Q: What does GGA-PBEsol give for a nanosheet of TaHf2SSe5?
A: The electronic density of states near the Fermi level (within about 0.4 eV) is 0.317 states/eV per atom.

Q: What does GGA-PBEsol give for Heusler InAu2Gd?
A: The electronic density of states near the Fermi level (within about 0.2 eV) is 0.469 states/eV per atom, the avg. Fermi velocity vF is 7.651 10⁵ m/s, the degree of spin polarisation around EF is -24.78 % and the largest local magnetic moment (spin contribution) is 6.992 Bohr magnetons.

Task: estimate the HSE result for SnIn5SbAs2Te (P1, no. 1) (remark: doubtful: it includes the strain energy of another functional's geometry).
Answer: energy relative to the composition-weighted average of In5SnSb3Te and In5SnAs3Te in their P1 forms 3.485 meV/atom

Q: What does HSE give for SnGa2In(1 0 0) (P4/nmm, no. 129) (thickness t = 7.4 Å) (remark: doubtful)?
A: The electronic density of states near the Fermi level (within about 0.2 eV) is 0.295 states/eV per atom.

Q: What does BEEF-vdW give for HfZrTaSe6 (R3)?
A: The theoretical bandgap is 0.00 eV.

Q: What does r2SCAN+D3(BJ) give for SnNb(0 0 1) (Cmcm, no. 63) (thickness t = 11.1 Å)?
A: The surface energy σ is 2.32 J m⁻².

Q: What does r²SCAN give for a neutral Sc antisite on the Pt site (ScPt) (site 3 of 3) in AlPt4Sc2Si3 (P-4m2, no. 115) (40-site supercell)?
A: The electronic density of states near the Fermi level (within about 0.4 eV) is 0.468 states/eV per atom.

Q: What does HSE12 give for In3Zr5 (Cmmm, no. 65)?
A: The bulk modulus B is 98 GPa.

Task: estimate the GGA-PBEsol result for Co5FeMn2Hf4 (C2/m, no. 12).
Answer: electronic density of states near the Fermi level (within about 0.4 eV) 1.152 states/eV per atom, degree of spin polarisation around EF -0.81 %, largest local magnetic moment (spin contribution) 1.770 Bohr magnetons and energy relative to the composition-weighted average of Hf2MnCo3 and Hf2MnFe3 in their R-3m forms 6.367 meV/atom

Q: What does GGA-PBEsol give for the (100) surface of MgBiS2Br (C2/m) (18.9 Å film)?
A: The ionization potential is 5.23 eV.

Task: estimate the HSE result for SnFeRuZr (F-43m, no. 216).
Answer: theoretical direct band gap 1.296 eV

Task: estimate the HSE12 result for NbBiO4(1 0 1) (I41/a, no. 88) (thickness t = 9.6 Å).
Answer: theoretical direct band gap 4.817 eV
When bulk NbBiO4 (P-1) is measured, the band gap is 3.36 eV (powder, diffuse reflectance).

Task: estimate the GGA-PBEsol result for PdCo4(11-20) (R-3m, no. 166) (thickness t = 6.3 Å).
Answer: magnetic moment 1.48 Bohr magnetons per atom

Task: estimate the EV93 result for KCs2I3(10-10) (P-3m1, no. 164) (thickness t = 13.6 Å).
Answer: ionization potential 5.04 eV

Q: What does r²SCAN give for Ga substituting for Al (site 1 of 3) in MgLa2Zn3Al4 (C222) (1 in 12)?
A: The substitutional energy is -0.08 eV.

Q: What does SG4 give for Ir substituting for Cu in B2 PdCu (Pm-3m) (1 in 16) (remark: doubtful: it includes the strain energy of another functional's geometry)?
A: The substitutional energy is 1.26 eV.